DFT results

Within r²SCAN+rVV10, K3SmGa3B12S12I [P6322] is found to have an a of 12.825 angstrom and a unit-cell edge length c of 9.279 angstrom. Experiment gives it a = 12.921, c = 9.318 Å (293 K, diffraction).

Within r²SCAN0, chloropyromorphite (Pb₅P₃O₁₂Cl) is found to have an a of 10.011 angstrom and a unit-cell edge length c of 7.293 angstrom. When it is measured, a = 9.99, c = 7.34 Å (apatite).

Nb2CAs MAX phase [P63/mmc] was studied in LAK, where its a equals 3.366 angstrom and its unit-cell edge length c equals 12.003 angstrom. Experiment gives it a = 3.31, c = 11.9 Å (MAX phase).

Within PBE0, Cu [Fm-3m] is found to have an a of 3.630 angstrom. Experiment gives it a = 3.61 Å (cubic).

CaAl2Si2O7(OH)2·H2O [Cmcm] was studied in HSEsol, where its a equals 5.783 angstrom, its cell parameter along the b axis equals 8.766 angstrom and its unit-cell edge length c equals 13.036 angstrom. Experimentally, it has a = 5.854, b = 8.797, c = 13.139 Å (diffraction, on the paper's own axes).

Within PBE0, alpha-MoMnO₄ [C2/m, No. 12] is found to have an a of 10.529 angstrom, a cell parameter along the b axis of 9.561 angstrom, a unit-cell edge length c of 7.157 angstrom and an angle β between lattice vectors a and c of 105.81 deg. In the lab, it shows a = 10.469, b = 9.516, c = 7.143 Å (single crystal, single-crystal X-ray diffraction, on the paper's own axes).

C15 Al₂Yb was studied in LDA, where its a equals 7.696 angstrom. In the lab, Al2Yb (Fd-3m) shows a = 7.877 Å (Cu2Mg type).

Within r2SCAN, ZrPt [Cmcm] is found to have an a of 3.442 angstrom, a cell parameter along the b axis of 10.399 angstrom and a unit-cell edge length c of 4.279 angstrom.